Tl2Ba2O5 (Pnma): calculated and measured properties

### Volume
| source | value | notes |
|---|---|---|
| experiment | 18.17 Å³/atom | diffraction |
| DFT-r2SCAN | 18.37 Å³/atom | calculated |